As1 Bi1 Pd2 (space group P6̄m2) / PET-OMAD-S (machine-learned potential) / bulk modulus: 117 GPa
Cs3 F8 V1 (space group P6₃mc) / PBE+U / formation energy: -3.0 eV/atom
S1 Sn2 Te1 (space group Pm) / GGA-PBEsol / volume: 29 Å³/atom
LiSbTi2S6 (space group R3), +1.5% uniaxial strain along [0001], other dimensions held / r²SCAN / theoretical band gap: 0.7 eV
stannite Cu2HgSnSe4 (space group I-42m) / SevenNet-l3i5 (machine-learned potential) / formation energy: -0.3 eV/atom
Mo2 S7 Se1 W2 (space group Cm), +2% biaxial strain in the (100) plane / PBE+D3(BJ) / volume: 18 Å³/atom
L12 Pt₃Fe (space group Pm3̄m) / DFT-LDA (remark: not the ground state) / magnetic moment: 1.1 μB/atom [experimental value: Pt3Fe (disordered, Fm-3m): saturation moment per atom 1 μB (disordered by plastic deformation, 24.9 at.% Fe)]
4H-Si / GGA-PBE / volume: 20 Å³/atom [experimental value: Si (Fd-3m): volume 20.02 Å³/atom (diffraction)]
C14 Laves phase NbFe2 (space group P63/mmc) / WC / magnetic moment: 0.7 μB/atom
Hf1 O4 W1 (space group P2₁) / PET-MAD-S 1.6 (machine-learned potential) / shear modulus (Hill average): 87.71 GPa / Young's modulus (Hill average): 229.8 GPa / Poisson's ratio (Hill average): 0.310 / longitudinal speed of sound in a polycrystal: 5.415 km/s / transverse speed of sound in a polycrystal: 2.842 km/s / elastic Debye temperature: 427.2 K
stannite Cu₂HgGeS₄ (space group I4̄2m) / GGA-PBE / theoretical band gap: 0.0 eV [experimental value: Cu2HgGeS4 (high-temperature orthorhombic, Pmn21): band gap 1.6 eV]
Br1 Cl3 Cu4 (space group P4/mmm) / SevenNet-0 (machine-learned potential) / volume: 17 Å³/atom